Calculated properties

We ran r2SCAN+SOC on Ga$_{2}$Hf$_{2}$VZn$_{2}$Zr in C222, No. 21 and found that its density of states within about 0.4 eV of the Fermi energy is 0.618 states/eV per atom. We ran DFT-HSE06 on AlMgZr$_{8}$ in P4/m, No. 83 and found that its calculated energy band gap is 0.00 eV. We ran DFT-r2SCAN on Mg$_{2}$O$_{4}$Si in Cmc2$_{1}$, No. 36 (at 5 gigapascals) (remark: without LO-TO splitting) and found that its highest phonon wavenumber at q = 0 (without LO–TO splitting) is 920 cm^-1. In the lab, Mg2O4Si (Fd-3m) at ambient pressure shows a highest zone-centre phonon of 834 cm⁻¹ (Raman). When TaW$_{5}$ in Cmmm, No. 65 (-3.6% [001] uniaxial strain) is calculated with DFT-r2SCAN, the density of states within about 0.2 eV of the Fermi energy is 0.326 states/eV per atom, the E$_{strained}$ − E$_{unstrained}$ is 24.14 meV/atom and the uniaxial stress (+ tensile, − compressive) is -13.43 GPa. When CsAuH3 in I4/mmm is calculated with r2SCAN+D3(BJ), the atomic volume is 18.0 Å3/atom. When ordered HgIn$_{0.5}$Al$_{0.5}$F$_{2}$ in P1, No. 1 is calculated with DFT-PBEsol (remark: doubtful), the atomic volume is 22.8 Å3/atom. When AuCu$_{2}$Li in P4/mmm, No. 123 is calculated with DFT-PBEsol, the heat of formation is -0.19 eV/atom. When CGe$_{3}$Si$_{2}$ in P3m1, No. 156 (-1% (10$\bar{1}$0) biaxial strain) is calculated with DFT (LDA), the density of states within about 0.2 eV of the Fermi energy is 0.093 states/eV per atom, the E$_{strained}$ − E$_{unstrained}$ is 2.476 meV/atom and the ⟨σ$_{∥}$⟩ (tension positive) is -2.140 GPa. When K2NiF4-type Ca$_{2}$O$_{4}$Si in I4/mmm, No. 139 is calculated with B3PW91, the calculated energy band gap is 6.42 eV. We ran DFT-PBEsol on ordered In$_{0.25}$Al$_{0.75}$P$_{0.75}$Sb$_{0.25}$ in P3m1, No. 156 and found that its B$_{0}$ is 71 GPa. When InNi$_{2}$Pd in P4/mmm, No. 123 (at the lattice parameters of Ni$_{2}$AuIn) is calculated with HSE12s, the total magnetic moment per atom is 0.46 μ_B/atom. We ran HISS on CGe$_{3}$HfSi$_{2}$Sn in Cm, No. 8 and found that its atomic volume is 19.9 Å3/atom. We ran mBJ on AgAs$_{2}$LiSr$_{2}$ in P$\bar{4}$m2, No. 115 and found that its calculated energy band gap is 0.82 eV. When ilmenite NiTiO3 in R-3 (-1% uniaxial strain along [0001]) is calculated with SCAN+rVV10 (remark: not the ground state), the total magnetic moment per atom is 0.40 μ_B/atom. In experiments on unstrained NiTiO3 (R-3), the saturation moment per atom is 0.446 μB (in a saturating field, 1.5 K, pulsed-field magnetisation). We ran MN12-SX on Pd$_{2}$SrZr in P4/mmm, No. 123 ((001) in-plane biaxial strain of -1.5%, no out-of-plane cell relaxation) and found that its calculated energy band gap is 0.00 eV. When Cu$_{2}$LaZn$_{2}$ in Fmmm, No. 69 is calculated with optB88-vdW, the density of states within about 0.4 eV of the Fermi energy is 0.636 states/eV per atom.